DFT results

Calculations on γ-ZrH with r2SCAN+rVV10 yield a cell volume per atom of 13.0 Å³ per atom. In experiments on ZrH (P42/mmc), the volume is 13.01 Å³/atom (diffraction).